Computed values

| compound | symmetry | system | theory | result | experiment |
|---|---|---|---|---|---|
| NiAgP | P4/nmm | lattice fixed to that of MgNiP | GGA-PBEsol | resistivity times mean free path, ρλ (along c) 10.40 10⁻¹⁶ Ω m² | - |
| ordered W0.25Mo0.75N | P3m1 | - | PET-OMat-S (machine-learned potential) | shear modulus (Hill average) 58.75 GPa; Young's modulus (Hill average) 164.2 GPa; elastic constant C11 309.6 GPa; elastic constant C12 206.8 GPa; elastic constant C13 223.6 GPa; elastic constant C33 597.8 GPa | - |
| Ca3BN3 | P4/mmm | - | GGA-PBEsol | volume 14.3 Å³ per atom | volume = 14.78 Å³/atom (diffraction) |
| IrBa2H5 | I4mm | - | r2SCAN+rVV10 | calculated smallest direct gap 0.431 eV | - |